Computed values

When rhombohedral ordered In₀.₅Al₀.₅O (R3̄m, no. 166) is calculated with r2SCAN, the volume is 11.7 Å³/atom.
When trigonal Li₂Mg₃Be₁₂SiN₁₂ (P3̄1m, no. 162) is calculated with HSE06, the volume is 7.1 Å³/atom.
We ran r2SCAN on trigonal Ba₃HfTi₂O₉ (P3̄m1, no. 164) and found that its volume is 13.3 Å³/atom.
When rhombohedral GeTe is calculated with r2SCAN+rVV10, the volume is 27.2 Å³/atom. In experiments on GeTe (Fm-3m), the volume is 26.81 Å³/atom (diffraction).
We ran r2SCAN on trigonal Li₃CaB₆C₆ (P3̄1m, no. 162) and found that its volume is 9.5 Å³/atom.
We ran r2SCAN on monoclinic MgAlO(BO₃) (C2/m, no. 12) and found that its volume is 9.3 Å³/atom. In experiments on MgAlO(BO3) (Pnma), the volume is 8.66 Å³/atom (diffraction).
We ran r2SCAN+rVV10 on orthorhombic NaB₁₂N₁₂(N₃) (Amm2, no. 38) and found that its volume is 9.8 Å³/atom.
We ran r2SCAN on tetragonal LiCdInP₂ (P4̄m2, no. 115) and found that its volume is 21.6 Å³/atom.